First-principles data

With r2SCANh, we obtain for LaSiN₂F in C222₁ a volume of 13.7 Å³ per atom.

Calculations on Cu₂Ag₆Zn₃Si₂ in I-43m with r2SCAN, quasi-harmonic to first order yield a mean linear thermal expansion at 300 K by r2SCAN of 20.7 10⁻⁶/K, a mean Grüneisen parameter at 300 K by r2SCAN of 2.52 and a thermal pressure coefficient at 300 K by r2SCAN of 6.60 MPa/K.

With r²SCAN, we obtain for ordered K₁.₅Na₁.₅Ni₂O₄ in P1 a bulk modulus of 35 GPa.

With r²SCAN, we obtain for TiMnFeAl in F-43m a density of 5.60 g/cm³, a cohesive energy of 4.35 eV/atom and a states at Fermi level of 0.425 per eV per atom.

With rev-vdW-DF2, we obtain for ferruccite (NaBF₄) a formation energy of -3.03 eV per atom. When it is measured, the formation enthalpy is -3.1865 eV/atom (298 K).

With r2SCAN+rVV10, we obtain for ZnSn7O8 in R3 a density of 5.76 g/cm³, an energy above competing phases of 180 meV/atom and a cohesive energy of 4.36 eV/atom.

With r2SCAN+rVV10, we obtain for WS₂ in P-62c a computed least direct gap of 1.51 eV and a computed band gap with spin-orbit coupling of 1.28 eV. Experiment gives WS2 (layered hexagonal) a band gap of 1.35 eV (indirect, bulk). Experiment gives WS2 (phase not stated) a smallest direct gap of 1.93 eV (single crystal, 5 K, exciton transition at K point, optical absorption).

Calculations on GaN in P6cc with r²SCAN yield a computed least direct gap of 2.20 eV. In experiments on GaN (2H, P63mc), the band gap is 3.39 eV (300 K).

Calculations on PbCdSiS₄ in P2₁2₁2₁ with r2SCAN+rVV10 yield a bulk modulus of 35 GPa.

With r²SCAN, we obtain for Zn₂TeO₅ in Cmcm a bulk modulus of 149 GPa.

With r²SCAN, we obtain for Sr₂CaNb₄O₈Te in P2₁/m a bulk modulus of 121 GPa.

With HSE06, we obtain for Ti₂GeO₆ in I4₁/amd a computed least direct gap of 4.07 eV.

Calculations on ZnAs in Pbca (temperature: 300) with GGA-PBEsol yield a lattice thermal conductivity along c at 300 K by the Boltzmann equation in PBEsol of 3.19 W/(m K). Experimentally, ZnAs (Pbca) has a thermal conductivity of 2 W/(m K) (295 K, total conductivity measured at 2-400 K).

Calculations on AuBe₂ in P6₃/mmc with r²SCAN yield a density of 10.88 g/cm³, an energy above competing phases of 43 meV/atom, a cohesive energy of 3.76 eV/atom and a states at Fermi level of 0.20 per eV per atom.

Calculations on ScTiPd₆ in Fm-3m with r²SCAN yield a formation energy of -0.78 eV per atom.

Calculations on Heusler Co₂HfSn with r²SCAN yield a density of 11.45 g/cm³, an energy above competing phases of -59 meV/atom, a cohesive energy of 5.16 eV/atom and a states at Fermi level of 0.18 per eV per atom. Experiment gives it a density of 11.56 g/cm³ (AlCu2Mn type, X-ray density).